First-principles data

SbSeI (space group C2/m)
functional: r2SCAN+rVV10
crystal density: 5.63 g/cm3
energy above the convex hull of competing phases: 6 meV per atom
energy of cohesion: 2.68 eV/atom
measured: SbSeI (Pnma): density 5.88 g/cm³ (298 K, X-ray)

K2TlInI4 (space group Fmmm)
functional: DFT (r2SCAN)
crystal density: 3.83 g/cm3
energy above the convex hull of competing phases: 33 meV per atom
energy of cohesion: 2.55 eV/atom

Ca5Au4 (space group P21/c)
functional: DFT (r2SCAN)
heat of formation: -0.80 eV/atom

weissbergite (TlSbS2)
functional: DFT (r2SCAN)
V/N: 28.0 Å3/atom
measured: volume 26.66 Å³/atom (diffraction)

PdV4S8 (space group I-4m2)
functional: DFT (r2SCAN)
crystal density: 4.09 g/cm3
energy above the convex hull of competing phases: 59 meV per atom
total DOS at the Fermi energy: 0.19 per eV per atom

Ca2FeH6 (space group Fm-3m)
functional: DFT (PBE)
crystal density: 2.73 g/cm3
energy of cohesion: 3.03 eV/atom

YMn2O4 (space group P21/m)
functional: DFT (r2SCAN)
heat of formation: -2.67 eV/atom

KSnP (space group P-3m1)
functional: r2SCAN+rVV10
magnetic moment: 0.00 Bohr magnetons per atom